Y-Ru-Ni-Ga compound YRu2NiGa4 (R-3m)
functional: GGA-PBEsol
volume: 15.5 Å³/atom

orthorhombic tridymite (SiO2) (C2221)
functional: GGA-PBEsol
volume: 15.4 Å³/atom
experiment: volume = 15.08 Å³/atom (diffraction)

In5N2P2Sb (R3m), at 3 GPa
functional: BEEF-vdW
volume: 23.0 Å³/atom

Fe-Pt-Pd-Ni compound Fe2PtPdNi4 (P4/mmm)
functional: EAM (force field)
volume: 11.9 Å³/atom

fcc Al, at 5 GPa
functional: EAM (force field)
volume: 15.6 Å³/atom
experiment: Al (Fm-3m) at ambient pressure: volume = 16.41 Å³/atom (diffraction)

ordered Ga0.375Al0.625P0.125As0.875 (R3m), at 4.5 GPa
functional: r2SCAN meta-GGA
volume: 21.4 Å³/atom

Lu-Ga compound LuGa3 (I4/mmm)
functional: r2SCAN meta-GGA
volume: 18.6 Å³/atom
experiment: LuGa3 (Pm-3m): volume = 18.11 Å³/atom (diffraction)

Ni-Fe compound Ni3Fe (Pmmn), -1% biaxial strain in the (001) plane
functional: SevenNet-0 (machine-learned potential)
volume: 10.9 Å³/atom
experiment: unstrained Ni3Fe (Pm-3m): volume = 11.14 Å³/atom (diffraction)

C2F6Br5SeTa (Cmc21)
functional: rVV10
volume: 23.0 Å³/atom

Ti-Pd-Cu compound Ti4PdCu (Cmmm)
functional: vdW-DF2
volume: 16.8 Å³/atom

Pt-Ni-Al compound PtNi2Al3 (P4/mmm)
functional: r2SCAN meta-GGA
volume: 12.6 Å³/atom

Nb-Ru-Al-Ag compound Nb3Ru6AlAg2 (Immm)
functional: r2SCAN+rVV10
volume: 14.9 Å³/atom

VGe2 (I4/mmm)
functional: PET-OMat-S (machine-learned potential)
volume: 14.9 Å³/atom

GdNiAl4Ge2 (gadolinium nickel aluminum germanide) (R-3m)
functional: MACE-MPA-0 (machine-learned potential)
volume: 18.9 Å³/atom

C10H3Br2Cl2IN2 (P1), at 2 GPa
functional: HSE06+D3
volume: 14.9 Å³/atom
experiment: C10H3Br2Cl2IN2 (P1) at ambient pressure: volume = 16.71 Å³/atom (110 K, diffraction)

ordered Sn0.2Ge0.8S0.4Te0.6 (I4mm)
functional: r2SCAN meta-GGA
volume: 26.2 Å³/atom

Ti2NbMn3 (P4/mmm)
functional: GGA-PBEsol
volume: 13.1 Å³/atom

Co-Pd-Au-In compound CoPdAu2In (P3m1), +2% uniaxial strain along [0001]
functional: HSE06 hybrid DFT
volume: 18.6 Å³/atom

C6H4F4Br2N2 (P-1)
functional: r2SCAN+D3(BJ)-ATM
volume: 13.4 Å³/atom

Hg5Se4Te (P3m1)
functional: Stillinger-Weber (force field)
volume: 29.2 Å³/atom

Al-Ga-Sn-Bi compound AlGaSnBi2 (P4/nmm)
functional: PET-OMat-S (machine-learned potential)
volume: 27.0 Å³/atom

C2H6Zn (P21/c), at 2 GPa
functional: rVV10
remark: doubtful: it relaxed to a cell whose proportions differ from the given one's by over 8%
volume: 8.4 Å³/atom
experiment: C2H6Zn (P21/c) at ambient pressure: volume = 10.61 Å³/atom (150 K, diffraction)

Pd20AgAu3 (I4/mmm), +2.4% uniaxial strain along [110]
functional: PET-OMat-S (machine-learned potential)
volume: 15.8 Å³/atom

B6As5Sb (Pm)
functional: GFN1-xTB (tight binding)
volume: 13.6 Å³/atom